At the DFT (r2SCAN) level, Sc4Hf12ON15 (Im-3m) (no spin) shows a volume of 12 Å³/atom.
At the DFT (r2SCAN) level, trigonal BaCu₂GeS₄ (P3₁21) shows a volume of 22 Å³/atom. In the lab, BaCu2GeS4 (P31) shows a volume of 21.65 Å³/atom (diffraction).
At the hybrid DFT (HSE06) level, MgGeTeO6 (P-31c) shows a volume of 11 Å³/atom.
At the r2SCAN+U level, thortveitite (Sc₂Si₂O₇) (C2/m) shows a volume of 12 Å³/atom. Experiment gives it a volume of 11.47 Å³/atom (diffraction).